Calculated properties

crystal & symmetry & system & functional & atomic volume [A^3/atom] & experiment \\
\hline
zinc-blende KCl & - & - & DFT (PBE) & 44.2 & KCl (Fm-3m): volume = 30.94 Å³/atom (diffraction) \\
ScGe2SbTe5 & P3m1 & - & rev-vdW-DF2 & 29.2 & - \\
orthorhombic IrCo₂Al & #71 & - & DFT (PBEsol) & 12.1 & - \\
tetragonal Sr₂TiHfO₆ & #123 & - & SevenNet-0 (machine-learned potential) & 13.3 & - \\
orthorhombic Na₂Re₂NiO₇ & #63 & - & PBE+U & 12.7 & - \\
trigonal In₂AlAsSb₂ & #156 & ε_biax = -1.6% in the (0001) plane & MACE-MPA-0 (machine-learned potential) & 30.9 & - \\
tetragonal Pb₂NiN₂ & #139 & pressure: 4 GPa & vdW-DF2 & 19.0 & - \\
orthorhombic BaSrTi₂O₆ & #25 & - & PET-OMAD-S (machine-learned potential) & 12.2 & - \\
trigonal ordered Mg₀.₂₅Zn₀.₇₅O & #156 & - & rigid-ion Morse (force field) & 11.7 & - \\
tetragonal HfGeO₄ & #115 & pressure: 5 GPa & SevenNet-0 (machine-learned potential) & 10.5 & HfGeO4 (I41/a) at ambient pressure: volume = 10.34 Å³/atom (diffraction) \\
tetragonal In₃O₄Br & #123 & pressure: 8 GPa & SevenNet-l3i5 (machine-learned potential) & 14.7 & - \\
rock-salt SnS & Fm-3m & - & RPBE & 25.8 & volume = 24.39 Å³/atom (diffraction) \\
natisite-type Li₂TiGeO₅ & - & - & DFT (PBEsol) & 10.7 & - \\
orthorhombic Pd₂NiCd & #25 & - & DFT (PBE) & 15.3 & - \\
trigonal Si₃CGe₂ & #156 & - & PW91 & 18.1 & - \\
Ba2SrSn3O9 & P4/mmm & - & DFT (PBEsol) & 13.8 & - \\